Calculated properties

hafnium (Pm-3n)
functional: PBE
volume: 22.5 Å^3/atom
measured: Hf (P63/mmc): volume = 22.38 Å³/atom (diffraction)

RuP4 (P-1)
functional: HSE06
theoretical band gap Eg: 1.63 eV
measured: RuP4 (r, CdP4 type, P21/c): band gap = 0.38 eV (powder, 300 to 500 K, thermal gap, twice the resistivity activation energy, resistivity vs temperature)

Mn3O2F4 (P42/mnm)
functional: r2SCAN+U
D_calc: 4.25 g/cm^3
decomposition energy ΔEd (compound minus competing phases): 30 meV atom⁻¹

Mn2Ge (P-62m)
functional: r2SCAN
volume: 14.1 Å^3/atom

Ba2Ti5O9 (Pmm2)
functional: r2SCAN+U
maximum on-site magnetic moment: 0.68 μB
magnetisation μ0M: 0.00 T
FM stabilisation energy against the most favourable competing order: -50 meV per magnetic atom

Na2NiScO4 (P-1)
functional: r2SCAN+U
maximum on-site magnetic moment: 1.06 μB
magnetisation μ0M: 0.00 T
FM stabilisation energy against the most favourable competing order: -4 meV per magnetic atom

Sr2(BN2)(N3) (R-3m)
functional: r2SCAN+rVV10
volume: 17.9 Å^3/atom

CsSnS2 (C2)
functional: r2SCAN+rVV10
remark: the crystal is unstable
decomposition energy for release of solid S: 0.68 eV per S atom